Computed values

According to HISS, the (10-10) surface plane of indium aluminum carbide InAl2C (P63/mmc) (13.5 Å thick layer) has a calculated band gap Eg of 0.00 eV.
According to vdW-DF3-opt1, the (1 0 1) surface plane of V-W-Ru compound V4WRu (P4/mmm) (11.3 Å thick layer) has a work function of 4.06 eV.
According to r²SCAN, the gadolinium scandium oxide GdScO3 (P21/m) has a VRH shear modulus G of 51.75 GPa, an E_Hill of 129.5 GPa, a highest spin magnetic moment among all atomic sites of 6.916 Bohr magnetons, a Poisson's ratio νH in the Hill approximation of 0.251, a speed of sound (longitudinal, polycrystalline) of 5.126 km/s and a speed of sound (shear waves, polycrystal) of 2.956 km/s. As measured, GdScO3 (Pnma) has a longitudinal speed of sound of 6.567 km/s and a transverse speed of sound of 3.55 km/s (averaged as for a polycrystal, from the elastic constants).
At the PBEsol level, the Y-Ni-Ga compound YNi2Ga (R-3m) shows a formation energy from the elements of -0.55 eV per atom.
At the HISS level, Ba2LaRuS2O4 (I4/mmm) (remark: not the ground state) shows a highest spin magnetic moment among all atomic sites of 1.909 Bohr magnetons.
According to r²SCAN, a substitutional cadmium impurity at the gold site in Au-Zn-Ga compound Au2ZnGa2 (P63/mmc) (1 out of 12) has a near-Fermi-level density of states (DOS, window half-width ≈ 0.4 eV) of 0.335 states/eV per atom.
At the TASK level, the W-Nb-Mo-Pt compound W6Nb3Mo3Pt4 (Fmm2) shows a near-Fermi-level density of states (DOS, window half-width ≈ 0.4 eV) of 0.826 states/eV per atom.
According to r2SCAN+D3(BJ)-ATM, a La2Zr2O5Te2(1 0 1) slab (I4/mmm) (4.1 Å thick layer) has an IP of 4.30 eV.
At the LDA level, Ba2MgB2S6 (C2/m) (remark: doubtful) shows a directional harmonic mean hole mass ⟨1/mh*⟩⁻¹ of 0.765 m_0.
According to PBEsol, Li2TlI2Cl (I-42m) (remark: doubtful: the cell and its end members may not have kept one structure) has a ΔE_mix vs. P-4m2 Li2TlI3 and P-4m2 Li2TlCl3 of 26.79 meV per atom.
At the r²SCAN level, the neutral platinum vacancy in Ca-La-Pt compound CaLaPt4 (F-43m) (cell size N_atoms = 24) shows an average nearest-neighbor outward relaxation at the defect site of -0.023 angstrom and a max. displacement of host atoms of 0.054 angstrom.
According to HSE06, the (0001) surface plane of Pt-Ag compound Pt8Ag (P-31m) (13.6 Å thick layer) (remark: doubtful: it includes the strain energy of another functional's geometry) has a surface formation energy of 1.54 J/m².
At the SevenNet-0 (machine-learned potential) level, the (11-20) surface plane of Li-Ba-Bi compound LiBaBi (P63/mmc) (12.4 Å thick layer) shows a surface formation energy of 0.49 J/m².
According to PBEsol, Fe2Pd6Ag (C2/m) has a calculated band gap Eg of 0.00 eV.
According to PBEsol, MnCo4Ni8 (C2/m) has a formation energy from the elements of 0.01 eV per atom.
At the HSE06 level, a (100) film of NbNiAs (about 9 Å thick) shows a work function of 5.00 eV.
According to PBEsol, the (0 0 1) surface plane of Ca-Mg-Pd compound CaMg4Pd2 (P42/mnm) (11.0 Å thick layer) has a near-Fermi-level density of states (DOS, window half-width ≈ 0.2 eV) of 0.500 states/eV per atom.
According to PBEsol, Cd2ZnSeTe2 (Cmc21) (remark: without LO-TO splitting) has a highest-frequency Γ mode without LO–TO splitting of 208 1/cm.
At the r2SCAN+D3(BJ) level, an In4GaP4As(1 0 0) slab (Imm2) (8.2 Å thick layer) shows a calculated minimum vertical band gap of 1.431 eV.
According to optPBE-vdW, a substitutional gold impurity at the manganese site in magnesium manganese oxide Mg2MnO3 (Immm) (1 out of 6) (remark: doubtful: it includes the strain energy of another functional's geometry) has a ΔE_sub of 3.59 eV.
At the PBEsol level, the (1 0 0) surface plane of thallium mercury bromide Tl2HgBr4 (C2/m) (11.8 Å thick layer) shows a surface formation energy of 0.13 J/m².
At the AM05 level, the (1 1 0) surface plane of Zr-Ta-Nb compound ZrTa2Nb3 (P4/mmm) (7.0 Å thick layer) (remark: doubtful: it includes the strain energy of another functional's geometry) shows a surface formation energy of 2.36 J/m².
According to HSE06, a (100)-oriented film of Co-Cu-Al compound CoCu2Al4 (thickness t ≈ 12 Å (ordered-cell indices), Sn substitution at the outermost Al sites) has a near-Fermi-level density of states (DOS, window half-width ≈ 0.2 eV) of 0.383 states/eV per atom.
At the PBEsol level, the neutral mercury self-interstitial in beta-Hg (cell size N_atoms = 32) shows a max. displacement of host atoms of 0.803 angstrom.